Simulation summary

Crystal, Symmetry, Functional, Energy of formation [eV per atom], expt.
monoclinic Nb2Cu3Cs3Te8, C2/c, r2SCAN+rVV10, -0.7, -
orthorhombic NiBaSi, Pnma, r²SCAN, -0.5, -
trigonal GaTl2Pt2, P-3m1, r²SCAN, -0.2, -
trigonal Sn2Hf2N, P-3m1, r²SCAN, -0.8, -
Pd4Zn, I4/m, r²SCAN, -0.3, -
Cs2Cu7Se6, C222, r²SCAN, -0.5, -
Na2CrTiN4, I-4, r²SCAN, -0.8, -
tetragonal Zn4Th2Sb3N2, I4/mmm, r²SCAN, -0.8, -
monoclinic LaLiO2, P2_1/c, r²SCAN, -3.0, -
tetragonal MoTi4SiSb2, I4/mcm, r²SCAN, -0.6, -
trigonal Cu2ZrP2, P-3m1, r2SCAN+rVV10, -0.8, -
Sr3EuRhO6, R-3c, r²SCAN, -2.6, -
orthorhombic Ta2B, Cmcm, r²SCAN, -0.6, -
orthorhombic PtCaGe, Pnma, r²SCAN, -1.0, -
orthorhombic CuBS2, Pna2_1, r²SCAN, -0.4, -
orthorhombic Ir5Sr2B4, Fmmm, r²SCAN, -0.6, -
hexagonal Rh3PrB2, P6/mmm, r²SCAN, -0.7, -
cuprostibite (Cu2Sb), -, LDA, 0.0, formation enthalpy = -12 kJ/mol (thermochemical compilation)
α-MgCl2, R-3m, r2SCAN+rVV10, -2.2, "formation enthalpy = -641.83 kJ/mol, or -2.2174 eV/atom (298 K)"
rhombohedral AlSiS3, R-3, r²SCAN, -0.9, -
cubic ZnLi2Sb, F-43m, r²SCAN, -0.2, -
orthorhombic NbBaRbS4, Pnma, r²SCAN, -1.7, -
hexagonal BaH2, -, r²SCAN, -0.6, BaH2 (Pnma): formation enthalpy = -42.7 kcal/mol (298 K)
SrIn2Bi2, P63/mmc, r2SCAN+rVV10, -0.5, -